HSE06 hybrid DFT run on CuGdOSe in P4/nmm, +1.5% strain applied along the [100] axis finished: volume per atom = 17.0 Å³/atom
CHGNet 0.3.0 (machine-learned potential) run on Cu3BaO4 in Cmmm, +1.5% strain applied along the [001] axis finished: volume per atom = 15.4 Å³/atom; vs measured: unstrained Cu3BaO4 (Cmmm): volume = 14.97 Å³/atom (diffraction)
DFT (PBEsol) run on GaSb2BP4 in Pm finished: volume per atom = 21.1 Å³/atom
optB88-vdW run on SnHf3H in Pm-3m finished: volume per atom = 17.6 Å³/atom
DFT (PBEsol) run on Mg2Si in Fm-3m, -1.5% biaxial strain in the (110) plane finished: volume per atom = 20.6 Å³/atom; vs measured: unstrained Mg2Si (Fm-3m): volume = 21.34 Å³/atom (diffraction)
DFT (PBEsol) run on NiAs-type TiAs finished: volume per atom = 17.1 Å³/atom
r2SCAN meta-GGA run on ZnNbSc2 in P4/mmm finished: volume per atom = 19.5 Å³/atom
r2SCAN meta-GGA run on AlB2PAs2 in Imm2, +1.2% strain applied along the [010] axis finished: volume per atom = 15.9 Å³/atom
rigid-ion Morse (force field) run on BaGe2O5 in P-1 finished: volume per atom = 12.5 Å³/atom
PBE0 run on Mg2SiO4 in Cmc21, under an applied pressure of 20 GPa finished: volume per atom = 7.9 Å³/atom; vs measured: Mg2SiO4 (Pnma) at ambient pressure: volume = 10.37 Å³/atom (295 K, diffraction)
DFT (PBEsol) run on YAlO3 in R-3 finished: volume per atom = 11.2 Å³/atom; vs measured: YAlO3 (P63/mmc): volume = 12.34 Å³/atom (diffraction)
r2SCAN+SOC run on La4N2S3 in C2/c finished: volume per atom = 23.8 Å³/atom
OFR2 run on Ga7Hf in Fm-3m finished: volume per atom = 17.0 Å³/atom
rigid-ion Morse (force field) run on SnLi2O3 in Cmmm, -1.2% strain applied along the [100] axis finished: volume per atom = 10.4 Å³/atom
DFT (PBEsol) run on LiBiF6 in P312 finished: volume per atom = 13.4 Å³/atom; vs measured: LiBiF6 (R-3): volume = 13.55 Å³/atom (diffraction)
r2SCAN meta-GGA run on YAgCuIn in F-43m finished: volume per atom = 19.5 Å³/atom
r2SCAN+SOC run on InZr2N in P63/mmc, biaxial ε∥ = +1.5%, (0001) plane finished: volume per atom = 17.8 Å³/atom
HSE06 hybrid DFT run on Cr4Te3Se5 in R3 (remark: doubtful) finished: volume per atom = 22.4 Å³/atom
vdW-DF-cx run on zinc-blende SiGe in F-43m finished: volume per atom = 21.9 Å³/atom
DFT (PBEsol) run on Al6Si5 in R-3c finished: volume per atom = 19.0 Å³/atom
r2SCAN meta-GGA run on Pb3SnIr2 in Pn-3m finished: volume per atom = 23.7 Å³/atom
r2SCAN meta-GGA run on CuSr2Ba2 in P4/mmm finished: volume per atom = 50.4 Å³/atom
r2SCAN+D4 run on SbAsP6 in R3 finished: volume per atom = 21.5 Å³/atom
PET-OMAD-S (machine-learned potential) run on AlIn2Sb3 in I-4m2 finished: volume per atom = 32.6 Å³/atom
r2SCAN meta-GGA run on Hg2SSe in P3m1 finished: volume per atom = 27.8 Å³/atom
r2SCAN meta-GGA run on Pb2Zn2AsP2Sb in C2 finished: volume per atom = 26.7 Å³/atom
DFT-LDA run on Bi2SnZn in I-42d finished: volume per atom = 32.8 Å³/atom
SCAN run on NaSrN in I4mm finished: volume per atom = 17.3 Å³/atom
MACE-MPA-0 (machine-learned potential) run on Ni4MoNbSi6 in Pm (remark: doubtful: it relaxed to a cell whose proportions differ from the given one's by over 8%) finished: volume per atom = 13.9 Å³/atom
r2SCAN meta-GGA run on full-Heusler AlFe2Nb finished: volume per atom = 12.7 Å³/atom
rev-vdW-DF2 run on AlB2-type ZrB2 finished: volume per atom = 10.2 Å³/atom; vs measured: volume = 10.18 Å³/atom (diffraction)
r2SCAN meta-GGA run on Al2ZnAgLa in I-4m2 finished: volume per atom = 20.8 Å³/atom